Simulation summary

According to rev-vdW-DF2, TaWSe$_3$Te (No. 156) has a DOS within ~0.2 eV of E$_F$ of 0.477 states/eV per atom. According to LDA, CoNi (P63/mmc) (remark: doubtful: it includes the strain energy of another functional's geometry) has a formation energy per atom of 0.03 eV atom⁻¹. According to PBEsol, Al$_2$NbTi (No. 47) (under 3 GPa pressure) has a lattice parameter along the a axis of 2.800 Å, a length of lattice vector b of 4.037 Å, a c of 5.564 Å, a theoretical density of 5.143 g/cm³, a mean nearest-neighbour distance of 2.765 Å and an average nearest-neighbor distance at the 12-coordinate Nb site of 2.818 Å. According to SevenNet-0 (machine-learned potential), Ru$_2$CeSi$_2$ (No. 139) (biaxial ε$_∥$ = -0.5%, (001) plane) (remark: without LO-TO splitting) has a highest optical phonon frequency at Γ of 348 cm-1. At the r²SCAN level, Si$_5$Ge$_3$Sn$_2$ (No. 160) (+2.4% uniaxial deformation along [0001]) shows a strain energy E$_s$ of 6.103 meV per atom and a tension-positive uniaxial stress of 3.508 GPa. At the HSE06@PBE level, Zn$_5$CdO$_6$ (No. 156) (under 8 GPa pressure) shows a computed lowest direct band-gap energy E$_{dir}$ of 1.746 eV. According to r²SCAN, BiHg$_2$Br (No. 166) (under 6 GPa pressure) has a DOS within ~0.2 eV of E$_F$ of 0.405 states/eV per atom and an average electron speed at the Fermi level of 7.124 10⁵ m/s. At the PBEsol level, CoPdNi (P3m1) (+3% biaxial strain in the (11-20) plane, other dimensions held) shows a total magnetic moment per atom of 0.92 Bohr magnetons per atom. According to r²SCAN, Al$_2$GaInO$_6$ (No. 146) has an atomic volume of 9.8 Å³ per atom. According to PBE, Mn (No. 229) (remark: not the ground state) has a C12 of 242.5 GPa, a C44 of 141.6 GPa, a largest atomic spin magnetic moment of 0.789 μ_B and a polycrystalline Poisson's ratio ν (Hill average) of 0.394. When Mn (I-43m) is measured, the ordered moment is 1.9 μB (for Mn). When Mn (α, complex cubic, I-43m) is measured, the Poisson's ratio is 0.24. At the PBE level, AlCo$_2$Ti (No. 123) (biaxial ε$_∥$ = -1%, (001) plane) shows a DOS within ~0.2 eV of E$_F$ of 0.573 states/eV per atom, an average electron speed at the Fermi level of 2.869 10⁵ m/s, a degree of spin polarisation around E$_F$ of 40.25 %, a largest atomic spin magnetic moment of 0.624 μ_B, a strain energy E$_s$ of 2.382 meV per atom and an avg. in-plane stress (+ = tension) of -2.996 GPa. Experiment gives unstrained AlCo2Ti (Fm-3m) an ordered moment of 0.35 μB (for Co). According to PBEsol, Co$_3$Fe$_3$Si$_2$ (No. 160) (biaxial ε$_∥$ = -4.5%, (0001) plane) has a lattice parameter along the a axis of 3.756 Å, a c of 19.98 Å, a theoretical density of 8.174 g/cm³, a mean nearest-neighbour distance of 2.314 Å, a distance from silicon to the closest atom in its first coordination shell of 2.302 Å and a longest Si–X distance (X = first-shell neighbor) of 2.534 Å. At the PBE level, a 2D form of AuSb (fixed InSb cell) shows a work function of 4.00 eV. At the r²SCAN level, a 2D form of SnTiS$_2$Se$_2$ shows a mean nearest-neighbour distance of 2.517 Å, a vertical height h between the lowest and highest atoms of 3.109 Å, a lattice parameter along the a axis of 3.617 Å, a length of lattice vector b of 6.407 Å and an average nearest-neighbor distance at the 6-coordinate Ti site of 2.528 Å. According to MS2, Bi$_2$Te$_3$ (No. 166) (biaxial ε$_∥$ = -1.5%, (0001) plane) has a m$_h$* (harmonic average over directions) of 0.056 mₑ. As measured, unstrained Bi2Te3 (R-3m) has a hole mass of 0.2 m_e (300 K). At the LDA level, WMoTe$_4$ (No. 12) (+2.4% uniaxial deformation along [010]) (remark: doubtful) shows a m$_e$* of 0.53 mₑ. According to PBE, a 2D form of SnGe$_5$S$_3$Se$_3$ has a m$_h$* (harmonic average over directions) of 0.174 mₑ. At the PBEsol level, alpha-MoSi2 (I4/mmm) shows a lattice parameter along the a axis of 3.190 Å, a c of 7.821 Å, a theoretical density of 6.347 g/cm³ and a mean nearest-neighbour distance of 2.586 Å. In the lab, it shows a = 3.2, c = 7.861 Å (tetragonal CaC2 type) and a density of 6.31 g/cm³ (given as specific gravity). At the PET-MAD-S 1.6+D3(BJ) (machine-learned potential) level, WBiLiO$_6$ (No. 74) shows an atomic volume of 15.7 Å³ per atom. According to r²SCAN, a 2D form of BiSnSbTe$_4$ has a computed lowest direct band-gap energy E$_{dir}$ of 0.911 eV. At the PBE level, Al$_2$GaN$_3$ (No. 6) (+1% uniaxial deformation along [010]) shows a longest N–X distance (X = first-shell neighbor) of 1.973 Å and a mean strain normal to the load axis of -0.240 %. At the PBE level, PdK$_2$C$_2$ (No. 164) (-1.2% uniaxial deformation along [0001]) shows a mean strain normal to the load axis of 0.241 %. According to PBE, Al$_2$NiPt (No. 31) (biaxial ε$_∥$ = +0.5%, (100) plane) has a longest Pt–X distance (X = first-shell neighbor) of 2.792 Å and a perpendicular strain ε$_⊥$ along the (100) normal of -0.446 %. According to PBEsol, Cd$_4$S$_2$SeTe (No. 6) (remark: doubtful: the gap is so narrow that the bands may be inverted) has a m$_e$* of 0.06 mₑ.